Simulation summary

sellaite (magnesium fluoride)
functional: PBE
calculated direct band gap: 6.843 eV
experiment: band gap = 12.4 eV (reflectance)

WSSe (#156), +1.6% isotropic strain within the (0001) plane
functional: GFN1-xTB (tight binding)
calculated direct band gap: 1.303 eV
experiment: WSSe (alloy, P63/mmc): optical gap = 1.77 eV (1 layer, micro-photoluminescence peak)

Al3NP2 (#156), using the Ga3NP2 cell parameters
functional: PBE0
calculated direct band gap: 1.610 eV

stishovite (silica) (#136), under uniaxial strain of -3.6% in the [110] direction
functional: GW (G₀W₀@LDA)
calculated direct band gap: 8.303 eV
experiment: unstrained SiO2 (P42/mnm): optical gap = 8.75 eV (single crystal, 290 K, optical absorption threshold)

GeSiO4 (I-4), -2% uniaxial strain along [100]
functional: PBE0@PBE
calculated direct band gap: 7.386 eV

ZrO2 (P42/nmc)
functional: PBE
calculated direct band gap: 4.165 eV
experiment: ZrO2 (tetragonal, P42/nmc): smallest direct gap = 5.87 eV (film, nanostructure, 5 nm layers in Al2O3 nanolaminate, Al2O3 absorption subtracted, optical transmission and reflection)

InGaS2, nanosheet
functional: PBEsol
calculated direct band gap: 2.151 eV

Ti4S7Te (#160), using the Sn4S7Te cell parameters
functional: PBEsol
calculated direct band gap: 0.244 eV

Cs2Pb2Cl3IBr2 (#25), -1% isotropic strain within the (001) plane
functional: PBEsol
calculated direct band gap: 1.556 eV

SnAsSe3, nanosheet, +2.4% in-plane uniaxial strain perpendicular to the shortest lattice vector
functional: HSE03
calculated direct band gap: 1.158 eV

3R-molybdenum diselenide, +0.75% isotropic strain within the (0001) plane
functional: r2SCAN0
calculated direct band gap: 2.615 eV
experiment: unstrained MoSe2 (2H, P63/mmc): smallest direct gap = 1.69 eV (single crystal, 77 K, A exciton series limit, E perpendicular to c, exciton absorption series)

SrCaTi2O6 (#121), +4.5% [100]/[001] shear strain
functional: B3LYP
calculated direct band gap: 4.168 eV

gallium nitride (GaN), -1.5% isotropic strain within the (0001) plane
functional: GW (G₀W₀@PBE)
calculated direct band gap: 3.226 eV
experiment: unstrained GaN (hexagonal, P63mc): band gap = 3.45 eV

AlB2N3 (#63)
functional: HSE06@PBE
calculated direct band gap: 4.113 eV

MgZnO2 (#6)
functional: PBEsol
calculated direct band gap: 1.698 eV
experiment: MgZnO2 (alloy, P63mc): band gap = 4.5 eV (film)

Li3N (P6/mmm)
functional: GW (G₀W₀@PBE)
calculated direct band gap: 2.004 eV

GeBi4Te7 (P-3m1), +1% biaxial strain in the (0001) plane
functional: LDA (VWN)
calculated direct band gap: 0.307 eV
experiment: unstrained GeBi4Te7 (P-3m1): band gap = 0.22 eV (0 K, intrinsic conductivity against temperature)

GeBi2SeTe3 (#44)
functional: PBE0
calculated direct band gap: 0.579 eV

Be2BiI (P3m1)
functional: HSE06
calculated direct band gap: 0.304 eV

WMo3Se8 (#25), biaxially strained by +1.5% in the (010) plane, cell otherwise fixed
functional: HSE06@PBE
calculated direct band gap: 1.640 eV

Cd2STe (#156), under uniaxial strain of -0.5% in the [11-20] direction
functional: HSE06
calculated direct band gap: 0.846 eV

germanium carbide (GeC) (#194)
functional: optB86b-vdW
calculated direct band gap: 1.277 eV

WMo2Si6 (#21), biaxially strained by -4.5% in the (001) plane, cell otherwise fixed
functional: PBE
remark: doubtful: the gap is so narrow that the bands may be crossed or inverted
calculated direct band gap: 0.581 eV

double perovskite Cs2CuBiCl6 (Fm-3m), at 2 GPa
functional: optB88-vdW
calculated direct band gap: 1.960 eV